DFT results

Q: What does revPBE give for half-Heusler TiNiSb?
A: The cell volume per atom is 18 Å^3/atom.
Experimentally, TiNiSb (F-43m) has a volume of 16.92 Å³/atom (diffraction).

Q: What does revPBE+D3 give for magnetite (Fe3O4) (Fd-3m) (remark: D3 may have made this false)?
A: The enthalpy of formation is -1.2 eV/atom.
As measured, it has a formation enthalpy of -1120 kJ/mol (298 K, thermochemical tables).

Task: estimate the vdW-DF-cx result for orthorhombic PbHfO$_{3}$ (Pbam, orthorhombic).
Answer: bulk elastic modulus 140 GPa
Experimentally, it has a bulk modulus of 142 GPa (orthorhombic perovskite).

Q: What does r²SCAN give for zircon-type CeVO$_{4}$?
A: The atomization energy per atom is 6.58 eV/atom.

Q: What does BEEF-vdW give for cubic KF (Fm-3m, cubic)?
A: The single-crystal elastic constant C33 is 54.9 GPa, the single-crystal elastic constant C44 is 13.4 GPa and the single-crystal elastic constant C66 is 13.4 GPa.
In experiments on it, the C44 is 12.5 GPa (rocksalt).

Task: estimate the PET-OMATPES (a learned potential that was trained on r2SCAN), at its own relaxed structure and not DFT's result for normal spinel MgAl$_{2}$O$_{4}$.
Answer: cell volume per atom 9 Å^3/atom
In experiments on MgAl2O4 (Fd-3m), the volume is 9.87 Å³/atom (diffraction).

Task: estimate the r²SCAN result for B33 ZrPt.
Answer: atomization energy per atom 6.88 eV/atom

Q: What does diffusion Monte Carlo give for hexagonal K$_{2}$Si$_{4}$O$_{9}$ (P6$_{3}$/m, hexagonal) (single point on the r2SCAN geometry)?
A: The atomization energy per atom is 5.93 eV/atom.

Q: What does BEEF-vdW give for rhombohedral Sb?
A: The single-crystal elastic constant C33 is 18.3 GPa, the single-crystal elastic constant C44 is 18.3 GPa and the single-crystal elastic constant C66 is 25.5 GPa.
Experimentally, it has a C33 of 45 GPa (single crystal, 295 K), a C44 of 39.5 GPa (295 K, quoted from Pace et al.) and a C66 of 34.2 GPa (single crystal, 298 K).

Task: estimate the MS2 result for orthorhombic As$_{2}$O$_{5}$.
Answer: cell volume per atom 12 Å^3/atom
Experimentally, As2O5 (P212121) has a volume of 12.07 Å³/atom (diffraction).

Task: estimate the r²SCAN result for β-LiGaO$_{2}$.
Answer: isotropic modulus of rigidity 50.5 GPa, isotropic Young's modulus 129 GPa, isotropic transverse contraction ratio 0.275, single-crystal elastic constant C11 181 GPa, single-crystal elastic constant C12 73.0 GPa and single-crystal elastic constant C13 56.3 GPa

Q: What does OFR2 give for monoclinic Mo$_{2}$S$_{3}$ (P2$_{1}$/m, monoclinic)?
A: The computed energy gap is 0.0 eV.

Task: estimate the PBE result for monoclinic Zn$_{2}$P$_{2}$S$_{6}$ (C2/m, monoclinic).
Answer: cell volume per atom 23 Å^3/atom

Q: What does HSEsol give for orthorhombic Ba$_{4}$Ru$_{3}$O$_{10}$ (Cmce, orthorhombic)?
A: The isotropic modulus of rigidity is 53.7 GPa, the isotropic Young's modulus is 140 GPa, the isotropic transverse contraction ratio is 0.303, the single-crystal elastic constant C11 is 202 GPa, the single-crystal elastic constant C12 is 82.6 GPa and the single-crystal elastic constant C13 is 75.6 GPa.

Task: estimate the r2SCAN+rVV10 result for L12 FePd$_{3}$ (Pm-3m, cubic).
Answer: μ$_{spin}$(Fe) 3.56 μB and μ$_{spin}$(Pd) 0.36 μB
In the lab, it shows an ordered moment of 3 μB (for Fe, atomically ordered, neutron diffraction) and an ordered moment of 0.5 μB (Cu3Au type, for Pd).

Task: estimate the r2SCAN0 result for defect chalcopyrite CdGa$_{2}$S$_{4}$ (I-4, tetragonal).
Answer: computed lowest direct bandgap 4.33 eV
In experiments on it, the smallest direct gap is 3.25 eV (thiogallate, 300 K, forbidden transition, optical).